DFT results

Sr2FeNbO6 [Fm-3m, No. 225] / hybrid DFT (HSE06) / calculated bandgap energy 3.50 eV [observed: band gap = 2.06 eV (cubic double perovskite)]
CuMoO4 [P42/m] / hybrid DFT (HSE06) / calculated bandgap energy 3.80 eV
cubic double perovskite Ba2YIrO6 / DFT (r2SCAN) / ΔHf -2.64 eV per atom
TiMoBr6 [P42/m] / r2SCAN+U+rVV10 / cell volume per atom 30.5 Å3/atom
S8O [Cmc21, No. 36] / r2SCAN+D4 / cell volume per atom 24.6 Å3/atom [observed: S8O (Pca21): volume = 23.66 Å³/atom (diffraction)]
Fe5Co7Si8 [P-1, No. 2] / DFT (r2SCAN) / magnetic moment per atom 0.75 μB/atom
K2LiCrF6 [P4/mmm, No. 123] / hybrid DFT (HSE06) / calculated bandgap energy 5.13 eV
Au3SI [R3m, No. 160] / rev-vdW-DF2 / ΔHf 0.07 eV per atom
Cs2SnTe3 [Cmcm, No. 63] / DFT-PBE / calculated density 3.92 g/cm^3 / energy relative to the most stable decomposition products 51 meV per atom / cohesion energy 2.66 eV per atom / DOS at the Fermi level 0.07 per eV per atom
MoSi2-type Hf2Cu [I4/mmm, No. 139] / DFT-PBE / ΔHf -0.16 eV per atom
Ba3AlS4I [Ima2, No. 46] / hybrid DFT (HSE06) / calculated minimum direct energy gap 3.42 eV
Cs2Cr3S4 [Cm, No. 8] / r2SCAN+rVV10 / calculated density 3.85 g/cm^3 / cohesion energy 3.91 eV per atom
Cu2IrO3 [C2/m, No. 12] / DFT (r2SCAN) / cell volume per atom 11.8 Å3/atom
GdCl2 [P-3m1, No. 164] / r2SCAN+rVV10 / cell volume per atom 26.0 Å3/atom
CaNi(CN)2 [Cm, No. 8] / r2SCAN+rVV10 / cell volume per atom 13.8 Å3/atom
TlSrHfTaO6 [F-43m, No. 216] / DFT (r2SCAN) / calculated density 9.11 g/cm^3 / energy relative to the most stable decomposition products 38 meV per atom / cohesion energy 6.56 eV per atom
VCl2·2H2O [C2/m, No. 12] / r2SCAN+U+rVV10 / ΔHf -1.29 eV per atom
RaBaF4 [R-3m, No. 166] / vdW-DF3-opt2 / calculated density 5.90 g/cm^3 / energy relative to the most stable decomposition products 3 meV per atom
Si5Te8I2Br2 [P1, No. 1] / r2SCAN+D4 / E_latt 210.9 kJ/mol
Ti5CuSb2 [I4/mcm, No. 140] / DFT-PBE / magnetic moment per atom 0.00 μB/atom
PtI3Cl [P-1] / hybrid DFT (HSE06) / calculated minimum direct energy gap 1.33 eV
NaAlH4 [C2] / DFT-PBE / shear modulus G 6 GPa / Young's modulus E 16 GPa
SiO2N [I41/amd] / G0W0 from r2SCAN / minimum direct G0W0 band gap (r2SCAN starting point) 10.97 eV / energy of the minimum direct gap above Eg in r²SCAN-based G₀W₀ 0.00 eV
TlAlSe2 [C2/c] / DFT-PBE / ΔHf -0.76 eV per atom
CsK2Cd3Sb3 [P63/mcm, No. 193] / hybrid DFT (HSE06) / calculated bandgap energy 0.81 eV
GaAl2CrO6 [R3, No. 146] / hybrid DFT (HSE06) / Eg^HSE06 5.46 eV
AlTiTaO6 [P42nm, No. 102] / r2SCAN+U / ΔHf -3.28 eV per atom
MnNi2Be [Fm-3m, No. 225] / DFT (r2SCAN) / magnetic moment per atom 1.23 μB/atom
SiO2 [Ama2, No. 40] / r2SCAN0 / calculated bandgap energy 8.68 eV [observed: SiO2 (amorphous, fused silica): band gap = 9.0 eV (298 K)]
KAgSe [P4/nmm, No. 129] / HSEsol / magnetic moment per atom 0.00 μB/atom
ReCl6 [Fm-3m] / DFT (r2SCAN) / site magnetic moment (max.) 0.64 μB / saturation magnetic polarisation Js 0.05 T / magnitude of the spin polarization at the Fermi level 100 % / energy of the lowest non-ferromagnetic order relative to the ferromagnetic state 20 meV per magnetic atom
VCuZn2Ga2 [P4/nmm, No. 129] / DFT (r2SCAN) / ΔHf -0.15 eV per atom